First-principles data

compound & space group & system & functional & result & experimental value \\
\hline
silver subfluoride (Ag2F) & P-3m1 & - & PBE & cell parameter a 3.045 Å; cell length c 5.779 Å & a = 2.99, c = 5.71 Å (CdI2 type (C6)) \\
Al$_4$GeO$_8$ & C2/m, monoclinic & - & PBEsol & cell parameter a 11.73 Å; length of lattice vector b 2.924 Å; cell length c 9.161 Å & - \\
InSc$_3$N$_4$ & I4/mmm, tetragonal & - & PBE & cell parameter a 4.564 Å; cell length c 9.164 Å & - \\
Al$_2$InScO$_6$ & Cm, monoclinic & - & PBEsol & cell parameter a 12.73 Å; length of lattice vector b 3.144 Å; cell length c 5.886 Å; density 4.457 g/cm^3; mean distance to the closest neighbouring atom 1.836 Å; avg. distance from In to its 6 NNs 2.168 Å & - \\
Ti$_2$ZrHfO$_8$ & Pm, monoclinic & - & LDA & cell parameter a 6.078 Å; length of lattice vector b 3.813 Å; cell length c 9.290 Å; cell angle beta (conventional cell) 90.02 degrees & - \\
Fe$_3$Ge$_2$ & P$\bar{6}$m2, hexagonal & Al$_{\mathrm{Fe}}$ (next to 6 Fe and 5 Ge), 11.1% Al & PBEsol & cell parameter a 3.960 Å; cell length c 4.862 Å; avg. dopant–NN distance (11 neighbors) 2.500 Å; ΔV$_{atom}$/V$_{atom}$ 1.684 % & - \\
NbTi$_5$ & P6/mmm, hexagonal & Zr$_{\mathrm{Ti}}$ (14-fold site), 1 in 30 & r2SCAN & cell parameter a 4.629 Å; cell length c 5.646 Å; avg. dopant–NN distance (14 neighbors) 3.040 Å; ΔV$_{atom}$/V$_{atom}$ 1.109 % & - \\
CoSbS & P213 & Ni substituting for Co, 12.5% Ni & r2SCAN & cell parameter a 5.840 Å; avg. dopant–NN distance (6 neighbors) 2.458 Å; ΔV$_{atom}$/V$_{atom}$ 0.691 % & - \\
Co$_2$MoB$_4$ & Immm, orthorhombic & - & PBEsol & cell parameter a 3.004 Å; length of lattice vector b 3.028 Å; cell length c 12.34 Å; density 7.605 g/cm^3; mean distance to the closest neighbouring atom 1.922 Å; min. internuclear distance 1.782 Å & a = 3.018, b = 3.079, c = 12.57 Å (diffraction, on the paper's own axes) \\
Ge$_3$Si$_3$N$_8$ & P$\bar{6}$, hexagonal & - & PBE & cell parameter a 7.886 Å; cell length c 3.015 Å & - \\
boron nitride & Fmm2, orthorhombic & - & rev-vdW-DF2 & cell parameter a 2.512 Å; length of lattice vector b 6.558 Å; cell length c 4.344 Å & - \\
low cristobalite (silicon dioxide) & - & - & PBE & cell parameter a 5.092 Å; cell length c 7.111 Å & a = 4.973, c = 6.926 Å (α-cristobalite) \\
Ni$_3$Co$_3$Fe$_2$ & P4mm, tetragonal & Pt$_{\mathrm{Co}}$ (next to 4 Co, 4 Fe and 4 Ni), 8.33% Pt & PBEsol & cell parameter a 3.505 Å; cell length c 6.991 Å; avg. dopant–NN distance (12 neighbors) 2.530 Å; ΔV$_{atom}$/V$_{atom}$ 1.713 % & - \\
NbTaHfC$_3$ & Imm2, orthorhombic & - & PBEsol & cell parameter a 3.176 Å; length of lattice vector b 4.495 Å; cell length c 9.531 Å & - \\
Cd$_2$MgSe$_3$ & P6$_3$mc, hexagonal & - & PBE & cell parameter a 4.344 Å; cell length c 21.19 Å; density 4.662 g/cm^3; mean distance to the closest neighbouring atom 2.641 Å; min. internuclear distance 2.603 Å & - \\
GeSi$_4$ & Imma, orthorhombic & - & r2SCAN & cell parameter a 3.875 Å; length of lattice vector b 3.878 Å; cell length c 27.38 Å & - \\
GaAlAs2 & Pmn21 & - & PBE & cell parameter a 4.068 Å; length of lattice vector b 8.133 Å; cell length c 5.752 Å & - \\
Ni$_4$MoTi & C2/m, monoclinic & - & PBEsol & cell parameter a 8.445 Å; length of lattice vector b 2.660 Å; cell length c 6.956 Å; density 8.827 g/cm^3; mean distance to the closest neighbouring atom 2.522 Å; cell angle beta (conventional cell) 114.3 degrees & - \\
SnMg$_2$PCl$_3$ & P4/mmm, tetragonal & - & LDA & cell parameter a 5.346 Å; cell length c 5.380 Å & - \\
InGa2Al3N6 & P3m1 & Si substituting for Al (site 2 of 3), 1 in 9 & PBE & cell parameter a 3.209 Å; cell length c 15.98 Å; avg. dopant–NN distance (4 neighbors) 1.806 Å; ΔV$_{atom}$/V$_{atom}$ 0.137 % & - \\
GeSi$_9$ & Cm, monoclinic & P$_{\mathrm{Si}}$ (site 8 of 9), 1 in 27 & r2SCAN & cell parameter a 12.77 Å; length of lattice vector b 3.864 Å; cell length c 9.415 Å; avg. dopant–NN distance (4 neighbors) 2.341 Å; ΔV$_{atom}$/V$_{atom}$ -0.846 % & - \\
CuAu-ordered InAlAs2 & P-4m2 & Sn substituting for In, 12.5% Sn & PBEsol & cell parameter a 4.164 Å; cell length c 5.912 Å; avg. dopant–NN distance (4 neighbors) 2.672 Å; ΔV$_{atom}$/V$_{atom}$ 0.920 % & - \\
Pb$_2$SeTe & P1, triclinic & - & r2SCAN & cell parameter a 4.495 Å; length of lattice vector b 7.786 Å; cell length c 11.89 Å & - \\
W$_4$Se$_3$Te$_5$ & Pm, monoclinic & - & PBE+D3(BJ) & cell parameter a 6.116 Å; length of lattice vector b 3.405 Å; cell length c 13.32 Å; cell angle beta (conventional cell) 91.35 degrees & - \\